## Al8BC5 [R-3m, No. 166], +1.6% uniaxial strain along [0001]
DFT-PBEsol results
lattice constant a: 3.357 Å
cell length c: 51.36 Å
ρ_calc: 2.849 g/cm³
mean NN distance: 1.994 Å
smallest first-neighbour distance of carbon: 1.941 Å
distance from carbon to the furthest atom in its first coordination sphere: 2.226 Å

## TaNb3S8 [P2/m, No. 10]
PBE+D3(BJ) results
lattice constant a: 5.754 Å
lattice constant b: 3.325 Å
cell length c: 12.04 Å
ρ_calc: 5.232 g/cm³
mean NN distance: 2.464 Å
interaxial angle β in the conventional cell: 99.28 degrees

## NbPt3S6Se2 [P2/m], -1% biaxial strain in the (100) plane
PBE+D3(BJ) results
lattice constant a: 5.231 Å
lattice constant b: 3.531 Å
cell length c: 12.07 Å
ρ_calc: 7.662 g/cm³
mean NN distance: 2.427 Å
smallest first-neighbour distance of niobium: 2.449 Å

## ErNd4Ni2Ga [I4/mcm, No. 140]
DFT-PBE results
lattice constant a: 7.798 Å
cell length c: 13.23 Å

## SnGeSi2O8 [P2/m, No. 10], +1.5% biaxial strain in the (001) plane
DFT-PBEsol results
lattice constant a: 4.462 Å
lattice constant b: 2.917 Å
cell length c: 8.705 Å
ρ_calc: 5.504 g/cm³
mean NN distance: 1.836 Å
smallest first-neighbour distance of germanium: 1.908 Å

## ScIn3Al2N6 [Cm, No. 8]
DFT-PBEsol results
lattice constant a: 12.38 Å
lattice constant b: 3.364 Å
cell length c: 8.004 Å
ρ_calc: 5.424 g/cm³
mean NN distance: 1.983 Å
interaxial angle β in the conventional cell: 104.3 degrees

## ThNi2Ge2 [I4/mmm], +0.75% biaxial strain in the (001) plane
DFT (r2SCAN) results
lattice constant a: 4.195 Å
cell length c: 9.598 Å
ρ_calc: 9.727 g/cm³
mean NN distance: 2.537 Å
smallest first-neighbour distance of thorium: 3.187 Å
distance from thorium to the furthest atom in its first coordination sphere: 3.514 Å
expt.: unstrained ThNi2Ge2 (I4/mmm): a = 4.161, c = 9.677 Å (X-ray powder diffraction)

## Pb2SnTiO6 [R3m, No. 160]
DFT-PBE results
lattice constant a: 5.742 Å
cell length c: 14.20 Å
ρ_calc: 8.316 g/cm³
mean NN distance: 2.088 Å
smallest first-neighbour distance of oxygen: 1.919 Å
distance from oxygen to the furthest atom in its first coordination sphere: 2.145 Å

## VNbO4 [P-4m2, No. 115], at 6 GPa
DFT-PBEsol results
lattice constant a: 3.395 Å
cell length c: 4.958 Å
ρ_calc: 6.040 g/cm³
mean NN distance: 1.959 Å
average nearest-neighbor distance at the 4-coordinate V site: 1.968 Å

## CuGaO2 (copper gallium oxide) [R3m, No. 160]
DFT-PBE results
lattice constant a: 3.291 Å
cell length c: 16.06 Å
ρ_calc: 5.465 g/cm³
mean NN distance: 1.925 Å
expt.: CuGaO2 (R-3m): density = 6.034 g/cm³ (X-ray)

## monoclinic tungstic oxide [P2_1/c, No. 14], at 4 GPa
DFT-PBE results
lattice constant a: 7.471 Å
lattice constant b: 7.522 Å
cell length c: 7.532 Å
ρ_calc: 7.281 g/cm³
mean NN distance: 1.812 Å
smallest first-neighbour distance of oxygen: 1.796 Å
expt.: WO3 (P21/c) at ambient pressure: density = 7.16 g/cm³; WO3 (monoclinic, P21/c): a = 7.297, b = 7.528, c = 7.68 Å (powder, P21/n setting, XRD Rietveld refinement, on the paper's own axes)

## Ba2TiTaO6 [P4/mmm, No. 123], +1% biaxial strain in the (001) plane
DFT-PBE results
lattice constant a: 4.120 Å
cell length c: 8.128 Å
ρ_calc: 7.215 g/cm³
mean NN distance: 2.196 Å
smallest first-neighbour distance of tantalum: 2.008 Å
distance from tantalum to the furthest atom in its first coordination sphere: 2.060 Å

## La3SmCr4O12 [Pm]
PBE+U results
lattice constant a: 5.525 Å
lattice constant b: 7.848 Å
cell length c: 5.606 Å
interaxial angle β in the conventional cell: 90.10 degrees

## BaPbSn2O6 [Amm2, No. 38], -1.6% biaxial strain in the (001) plane
DFT-PBE results
lattice constant a: 8.180 Å
lattice constant b: 5.785 Å
cell length c: 5.981 Å
ρ_calc: 7.954 g/cm³
mean NN distance: 2.174 Å
smallest first-neighbour distance of lead: 2.455 Å

## Cu2NI [I-4m2, No. 119], at 4 GPa
DFT (LDA) results
lattice constant a: 3.506 Å
cell length c: 11.73 Å
ρ_calc: 6.173 g/cm³
mean NN distance: 1.982 Å
smallest first-neighbour distance of iodine: 2.534 Å
distance from iodine to the furthest atom in its first coordination sphere: 2.534 Å

## CoCu2Al [Immm]
DFT-PBEsol results
lattice constant a: 2.785 Å
lattice constant b: 3.992 Å
cell length c: 8.298 Å
ρ_calc: 7.668 g/cm³
mean NN distance: 2.434 Å
smallest first-neighbour distance of copper: 2.434 Å